Simulation summary

Within DFT-PBE, cubic S (Pm-3m, No. 221) is found to have an average volume per atom of 17 Å³/atom. Experimentally, S (Fddd) has a volume of 25.76 Å³/atom (298 K, diffraction). cubic Cs2SeBr6 (Fm-3m, No. 225) (-0.5% biaxial strain in the (001) plane) was studied in DFT-PBE, where its average volume per atom equals 35 Å³/atom. Within AM05, LiCaCu4 (Cmmm) (+1.5% biaxial strain in the (100) plane) is found to have an average volume per atom of 16 Å³/atom. Within DFT-PBEsol, monoclinic ordered Hg0.25Zn0.75S (Pm, No. 6) is found to have an average volume per atom of 21 Å³/atom. monoclinic HfZr2TiO8 (P2/m, No. 10) was studied in DFT-r2SCAN, where its average volume per atom equals 12 Å³/atom. rutile (TiO2) (-2.4% uniaxial strain along [001]) was studied in PBE+U, where its average volume per atom equals 11 Å³/atom. When unstrained TiO2 (P42/mnm) is measured, the volume is 10.40 Å³/atom (diffraction). LiInO2 (P4/mmm) (at 10 GPa) was studied in rev-vdW-DF2, where its average volume per atom equals 10 Å³/atom. Within DFT-r2SCAN, orthorhombic LiAsWO6 (Imma, No. 74) is found to have an average volume per atom of 13 Å³/atom. tetragonal SrTiO3 (I4/mcm) was studied in revTPSS, where its average volume per atom equals 12 Å³/atom. Experiment gives it a volume of 11.84 Å³/atom (diffraction). Within revPBE+D3, hexagonal ordered Sn0.5Si0.5C (P6_3mc, No. 186) is found to have an average volume per atom of 13 Å³/atom. Within DFT-PBEsol, orthorhombic Pt3Mg3SnSb (Pmm2, No. 25) is found to have an average volume per atom of 18 Å³/atom. Within DFT-PBE, monoclinic PbBi (C2/m, No. 12) (-0.8% biaxial strain in the (001) plane) is found to have an average volume per atom of 35 Å³/atom.